{"formula": "ZrHf2NbN4", "sg": "Cmmm", "case": "[010] axis strained uniaxially by +1.2%", "xc": "GGA-PBEsol", "lattice constant a [Å]": 6.320, "lattice constant b [Å]": 9.074, "lattice constant c [Å]": 3.162, "density [g/cm³]": 10.94, "mean distance to the nearest neighbour [Å]": 2.233, "shortest distance from Hf to its first shell of neighbours [Å]": 2.235}
{"formula": "Ca3Li3SbPAs", "sg": "P-6", "xc": "MACE-MPA-0 (machine-learned potential)", "shear modulus (Hill average) [GPa]": 32.23, "Young's modulus (Hill average) [GPa]": 77.55, "elastic constant C11 [GPa]": 76.72, "elastic constant C12 [GPa]": 19.57, "elastic constant C13 [GPa]": 27.25, "elastic constant C33 [GPa]": 93.61}
{"formula": "InBr", "sg": "Cmcm", "case": "under 3 GPa", "xc": "GGA-PBEsol", "calculated smallest direct gap [eV]": 0.829, "measured": "InBr (Cmcm) at ambient pressure: smallest direct gap 2.33 eV (2 K, polarised reflection)"}
{"formula": "Ca2Mg4SbBi3", "sg": "P3m1", "case": "at the lattice parameters of Ca2Mg4AsBi3", "xc": "r²SCAN", "calculated band gap [eV]": 1.1}